NaCl-type lithium hydride | GW (G0W0 from LDA) | calculated band gap 4.64 eV
SiC (carborundum) (space group P6_3/mmc, #194) | DFT-LDA | conduction-band effective mass 0.17 m0 [measured: SiC (alpha, wurtzite, P63mc): electron mass 0.6 m_e (300 K)]
cubic strontium titanium trioxide (space group Pm-3m, #221), (001) biaxial strain, ε = +1.5% | rigid-ion Morse (force field) | average volume per atom 12.3 Å³/atom [measured: unstrained SrTiO3 (Pm-3m): volume 11.85 Å³/atom (diffraction)]
Ge6SSe3Te2 (space group C2/m) | PET-OMat-S (machine-learned potential) (remark: without LO-TO splitting) | maximum zone-center phonon frequency (no LO-TO splitting) 182 cm⁻¹
Y2Si3P4O3 (space group P-42_1m, #113) | SevenNet-0 (machine-learned potential) | bulk modulus 80 GPa
Hf3ZrSe8 (space group C2/m, #12), (100) biaxial strain, ε = +1% | PBE+D3(BJ) | average volume per atom 24.6 Å³/atom
AuCu2AsS4 (space group P-42m) | WC | min. optical phonon freq. at Γ (imag. as negative) 21.78 cm⁻¹
CaIn2Se4 (space group I-42m, #121) | MACE-MPA-0 (machine-learned potential) | formation energy from the elements -0.90 eV atom⁻¹
Pb2FeSnO6 (space group P4/mmm) | DFT (PBEsol) | formation energy from the elements -1.31 eV atom⁻¹
α-AgSbS2 (space group C2/c) | DFT (PBE) | average volume per atom 24.7 Å³/atom [measured: volume 23.17 Å³/atom (diffraction)]
MoTe4Br, nanosheet | HSE06@PBE | ionization potential 5.35 eV
bct carbon (space group I4/mmm, #139) | SevenNet-0 (machine-learned potential) (remark: without LO-TO splitting) | maximum zone-center phonon frequency (no LO-TO splitting) 1362 cm⁻¹ [measured: C (diamond, Fd-3m): highest zone-centre phonon 1332 cm⁻¹ (single crystal, T2g, Raman)]
AlSbP2Br2 (space group P2/m, #10), P = 4 GPa | DFT (PBEsol) | average volume per atom 21.5 Å³/atom
ZrTiSiGe (space group Pmm2, #25), +1.5% axial strain in the [100] direction | PET-OMat-S (machine-learned potential) | strain-induced change in total energy 1.679 meV per atom | stress along the uniaxial loading direction (positive for tension) 2.169 GPa
CuCrTiSe4 (space group Ima2, #46) | r2SCAN meta-GGA | calculated band gap 0.00 eV
MgZnO2 (space group Cm, #8), 50% unlike-species pairs, Cm ordering | RPBE | average volume per atom 12.8 Å³/atom
BaPbSn2O6 (space group Amm2), -0.5% biaxial strain in the (001) plane | PET-OMAD-S+D3(BJ) (machine-learned potential) | min. optical phonon freq. at Γ (imag. as negative) -29.50 cm⁻¹
KBa4Sb3O (space group I4/mcm, #140), -1% axial strain in the [001] direction | DFT (PBE) | strain-induced change in total energy 0.481 meV per atom | stress along the uniaxial loading direction (positive for tension) -0.394 GPa
Na2TeO3 (sodium tellurate(IV)) (space group Pma2, #28), +1.5% axial strain in the [100] direction | HSE06@PBE | calculated band gap 3.64 eV
Y2Te2S, nanosheet, at the lattice parameters of Bi2Te2S | r2SCAN meta-GGA | conduction band minimum below the vacuum level 4.95 eV
InYAl2N4 (space group P-42m, #111) | DFT-LDA | average volume per atom 13.0 Å³/atom
Ni3Au3Sn2 (space group Pmm2) | MACE-MPA-0 (machine-learned potential) | polycrystalline shear modulus in the Voigt-Reuss-Hill approximation 15.36 GPa | E_VRH 43.98 GPa
Fe5Co (space group P-3m1) | DFT-LDA | DOS near EF (about ±0.2 eV) 1.353 states/eV per atom | electron spin polarization in an energy window around EF -42.20 % | maximum site-projected spin moment 2.520 μ_B
PtZnSb2 (space group P-3m1) | PBEsol+SOC | DOS(EF) 0.414 states/eV per atom | mean magnitude of the group velocity on the Fermi surface 5.917 10⁵ m/s
Mn2Fe3Ni5 (space group P2/m), -1.5% biaxial strain in the (001) plane | MEAM (force field) (remark: doubtful: it relaxed to a cell whose proportions differ from the given one's by over 8%) | average volume per atom 11.4 Å³/atom
MoSSe (space group P6_3mc, #186) | GW (G0W0 from PBE) | calculated band gap 0.99 eV [measured: MoSSe (Janus 1H monolayer, P3m1): optical gap 1.75 eV (monolayer, 77 K, photoluminescence)]
Mg5ZnSe6 (space group R3) | DFT (PBE) (remark: without LO-TO splitting) | maximum zone-center phonon frequency (no LO-TO splitting) 291 cm⁻¹
Sc5InN6 (space group P4/mmm, #123) | PET-OMat-S+D3(BJ) (machine-learned potential) | average volume per atom 11.5 Å³/atom
CaF2-type cobalt disilicide, P = 3 GPa | r2SCAN meta-GGA | average volume per atom 12.3 Å³/atom [measured: CoSi2 (Fm-3m) at ambient pressure: volume 12.87 Å³/atom (diffraction)]
CdHgPCl (space group Pmm2), -2.4% biaxial strain in the (010) plane | r2SCAN+rVV10 | conduction-band effective mass 0.19 m0
SnSi5C6 (space group R3) | MACE-MPA-0 (machine-learned potential) | formation energy from the elements -0.05 eV atom⁻¹
RuNiAl2 (space group Fm-3m, #225) | DFT (PBE) | formation energy from the elements -0.68 eV atom⁻¹